Calculated properties

At the DFT-r2SCAN level, TaWSe3S [Pm] shows a density of states within about 0.2 eV of the Fermi level of 0.463 states/eV per atom.
According to DFT (LDA), ZrTiSnSe6 [P3m1] (+1.5% uniaxial strain along [0001]) has a density of states within about 0.2 eV of the Fermi level of 0.125 states/eV per atom.
At the DFT-r2SCAN level, HfMo2CN2 [I4mm, No. 107] shows a density of states within about 0.2 eV of the Fermi level of 0.325 states/eV per atom, a Drude plasma energy (mean over directions) of 5.151 eV, a Drude plasma energy (in the basal plane) of 6.231 eV, a Drude plasma energy (along c) of 1.395 eV, a resistivity times mean free path, ρλ (mean over directions) of 11.79 10⁻¹⁶ Ω m² and a resistivity times mean free path, ρλ (in the basal plane) of 8.090 10⁻¹⁶ Ω m².
According to DFT-r2SCAN, LuCuNO [P4/mmm, No. 123] has a density of states within about 0.2 eV of the Fermi level of 0.472 states/eV per atom and a mean Fermi velocity of 3.654 10⁵ m/s.
According to SOGGA, tetragonal diiron boride [I4/mcm, No. 140] (under an applied pressure of 8 GPa) has a density of states within about 0.2 eV of the Fermi level of 0.878 states/eV per atom, a spin polarisation near the Fermi level of -1.41 % and a largest spin moment on one atom of 1.529 μB. In experiments on Fe2B (tetragonal CuAl2-type, I4/mcm) at ambient pressure, the ordered moment is 1.9 μB (for Fe).
At the DFT-r2SCAN level, ScPdCoGa [F-43m, No. 216] (remark: not the ground state) shows a density of states within about 0.2 eV of the Fermi level of 0.288 states/eV per atom, a mean Fermi velocity of 6.096 10⁵ m/s, a spin polarisation near the Fermi level of 52.90 %, a largest spin moment on one atom of 1.424 μB, a Drude plasma energy (mean over directions) of 4.577 eV and a resistivity times mean free path, ρλ (mean over directions) of 15.96 10⁻¹⁶ Ω m².
At the DFT-HSE06 level, VWIrAu [Pmmm, No. 47] shows a density of states within about 0.2 eV of the Fermi level of 0.394 states/eV per atom, a mean Fermi velocity of 5.749 10⁵ m/s, a shear modulus (Hill average) of 153.8 GPa, a Young's modulus (Hill average) of 392.2 GPa, a Poisson's ratio (Hill average) of 0.275 and a longitudinal speed of sound in a polycrystal of 5.299 km/s.
According to DFT-PBEsol, Co5Al4Pb [P4/mmm, No. 123] has a density of states within about 0.2 eV of the Fermi level of 0.567 states/eV per atom.